crystal & space group & case & method & result & experiment \\
\hline
ordered GeS$_{0.5}$Se$_{0.5}$ & Pmc2$_{1}$, no. 26 & 2D sheet, 1L & GGA-PBE & E$_{vac}$ − E$_{VBM}$ 4.60 eV & GeS0.5Se0.5 (alloy, Pnma): ionisation energy 5.6 eV (XPS) \\
PtNi3 & C2/m & - & GGA-PBE & V/N 12.2 Å³/atom & - \\
ZrTiSi2 & Pmn21 & (010) surface, 13.4 Å film & GGA-PBE & WF 2.60 eV & - \\
Mo$_{4}$S$_{5}$TeSe$_{2}$ & Pm, no. 6 & - & PBE+D3(BJ) & V/N 18.6 Å³/atom & - \\